DFT results

BiSb3S3Te3 (Cm) by PBE+D3(BJ) → formation energy from the elements -0.2 eV per atom
Mo3ReS5Se2Te (Pm, no. 6) by rev-vdW-DF2 → formation energy from the elements -0.7 eV per atom
ordered Sn0.125Ge0.25Si0.625 (Amm2, no. 38) by DFT (r2SCAN) (remark: doubtful: it includes the strain energy of another functional's geometry) → formation energy from the elements 0.1 eV per atom
GaIn5Se3Te3 (Cm, no. 8), 2D sheet, 1 layer by PET-OMat-S+D3(BJ) (machine-learned potential) → formation energy from the elements -0.3 eV per atom
C49-Si2Ti by DFT (PBE) (remark: doubtful: it includes the strain energy of another functional's geometry) → formation energy from the elements -0.6 eV per atom; vs expt.: Si2Ti (Fddd): formation enthalpy = -170.9 kJ/mol (powder, high-temperature calorimetry)
AlIn4P4Sb (I-4, no. 82) by PBEsol+D3 → formation energy from the elements -0.2 eV per atom
CoIrNiSi6 (I4mm, no. 107) by revPBE (remark: doubtful: it includes the strain energy of another functional's geometry) → formation energy from the elements -0.4 eV per atom
AlN (F-43m, no. 216) by MACE-MPA-0+D3(BJ) (machine-learned potential) → formation energy from the elements -1.5 eV per atom; vs expt.: AlN (P63mc): formation enthalpy = -318 kJ/mol (298.15 K)
Ga2PdPt5 (I4/mmm, no. 139) by DFT (PBE) → formation energy from the elements -0.4 eV per atom
NbWC (P3m1) by DFT (PBEsol) → formation energy from the elements -0.4 eV per atom
HfSSe (P3m1, no. 156) by PBE+D3(BJ) → formation energy from the elements -1.5 eV per atom
BiBrCdS2 (C2/m, no. 12) by DFT (PBEsol) → formation energy from the elements -0.6 eV per atom